Simulation summary

Formula; Symmetry; Case; Functional; Volume [Å³ per atom]; experiment
Ta2VAlN2; No. 129; -; OFR2; 12; -
B1 cadmium(II) sulfide; -; biaxially strained by +0.5% in the (110) plane; rVV10; 21; unstrained CdS (F-43m): volume = 24.81 Å³/atom (diffraction)